Simulation summary

Formula & Space group & System & Theory & Remark & Result & lab value \\
\hline
Hf2PdN & Cmcm & - & PBEsol & - & volume 15 Å³ per atom & - \\
Ca2Zn5Al2 & P4/mmm & at the lattice parameters of Ca2Ag5Al2 & optB88-vdW & doubtful & density of states within about 0.2 eV of the Fermi energy 0.431 states/eV per atom & - \\
LaSrO2Br & I4mm & - & PBEsol+D3 & doubtful: it includes the strain energy of another functional's geometry & ΔEf -3.0 eV per atom & - \\
Ru2CoAl & P4/mmm & - & PBEsol+SOC & - & density of states within about 0.2 eV of the Fermi energy 1.353 states/eV per atom; maximum site-projected spin moment 1.415 μB; largest orbital moment magnitude on any atom 0.119 μB & - \\
CePt2Al2 & P4/nmm & - & PBEsol & - & spin polarisation in the vicinity of the Fermi level 31.79 %; maximum site-projected spin moment 0.472 μB & - \\
Hg2Zn2SeTe3 & P3m1 & - & r2SCAN & - & volume 30 Å³ per atom & - \\
Ta2Cr3C2N3 & P3m1 & -2.25% biaxial strain parallel to (0001) & PBEsol & - & computed band gap 0.0 eV & - \\
TiS & P-6m2 & - & LDA (VWN) & - & density of states within about 0.2 eV of the Fermi energy 0.202 states/eV per atom; mean carrier speed at the Fermi energy 2.190 10⁵ m/s & - \\
Al4AsSb3 & Amm2 & - & AM05 & doubtful: it includes the strain energy of another functional's geometry & ΔE relative to the I-42m configuration 11.80 meV atom⁻¹ & - \\
Cd2GeO4 & I4/mmm & - & PBEsol & - & volume 11 Å³ per atom & Cd2GeO4 (Pnma): volume = 13.54 Å³/atom (diffraction) \\
HfZrSeO5 & Pm & - & r2SCAN+D3(BJ) & doubtful & orientationally averaged effective hole mass (harmonic average) 0.665 m0 & - \\
Fe2RuB3 & R32 & - & PBEsol & - & C33 677.4 GPa; C44 196.3 GPa; Poisson's ratio (Hill) 0.261; longitudinal sound velocity vl (polycrystalline) 8.406 km/s; transverse acoustic velocity vT in polycrystalline form 4.782 km/s; θD from elastic constants 770.8 K & - \\
K6Fe2O5 & Cm & +1.6% uniaxial deformation along [001] & SevenNet-l3i5 (machine-learned potential) & - & volume 21 Å³ per atom & - \\
C7H5Br2NO2 & P-1 & pressurized to 2 GPa & PBEsol+D3 & - & orientationally averaged effective hole mass (harmonic average) 2.543 m0 & - \\
InLiO2 & P63/mmc & - & CAM-B3LYP & - & computed minimum direct band gap 6.385 eV & - \\
Pb2H3Cl & P-3m1 & - & PBEsol & - & computed band gap 0.0 eV & - \\
NbCo4B2 & Cmmm & moments aligned ferromagnetically & HSE06 & - & total magnetic moment per atom 0.9 μB per atom & - \\
Cr3S4 & R-3 & pressurized to 2 GPa & mBEEF & - & density of states within about 0.4 eV of the Fermi energy 0.600 states/eV per atom & - \\
MnC18N5H16O4 & P-1 & +4.5% strain along [001], no Poisson relaxation & HSE06 & - & electron band mass 2.75 m0 & - \\
C10CdMn2O10 & P-1 & - & LDA & - & computed minimum direct band gap 3.192 eV & - \\
Li3ClI2 & Imm2 & - & PBEsol & - & ΔEf -1.5 eV per atom & - \\
CO2 & P42/mnm & - & r2SCAN+D3(BJ) & - & photon energy at which the absorption coefficient reaches 10 μm⁻¹ 8.475 eV; reflectance (589 nm) 4.696 %; optical constant n at 589 nm 1.553; extinction coefficient k at 589 nm 0.000; optical constant n at 193 nm 1.779; extinction coefficient k at 193 nm 0.000 & CO2 (solid, Pa-3): refractive index = 1.41 (at 589 nm) \\
PtSn4-type IrSn4 & - & -1% uniaxial deformation along [001] & r2SCAN & - & volume 23 Å³ per atom & unstrained IrSn4 (I41/acd): volume = 22.66 Å³/atom (diffraction) \\
PdGeS2Se & C2/m & - & HLE17 & - & orientationally averaged effective hole mass (harmonic average) 1.193 m0 & - \\
RuCuAl4 & P4/mmm & +1.5% biaxial strain parallel to (001) & LDA & doubtful & strain energy per atom 3.242 meV atom⁻¹ & - \\
Ge2Bi2Te5 & Cm & - & HSE06 & - & shortest Bi–neighbor distance in the first coordination shell 2.913 Å; maximum distance from Bi to its first-shell neighbors 3.440 Å & - \\
Ni6AlSe2 & I4mm & - & PET-OMat-S (machine-learned potential) & - & B0 129 GPa & - \\
NbMo5 & P-3m1 & - & PET-OMAD-S (machine-learned potential) & - & B0 242 GPa & - \\
Ba2AlNbO6 & Fm-3m & - & PBEsol & - & ΔEf -3.1 eV per atom & - \\
Ti7Co & Im-3m & - & HSE06 & - & density of states within about 0.2 eV of the Fermi energy 1.450 states/eV per atom & - \\
RhInCu2 & Pmm2 & at the lattice parameters of RhAgCu2 & PBEsol & - & θD from elastic constants 352.8 K & - \\
Pb3CdBi & P21/m & - & HSE06 & - & B0 30 GPa & - \\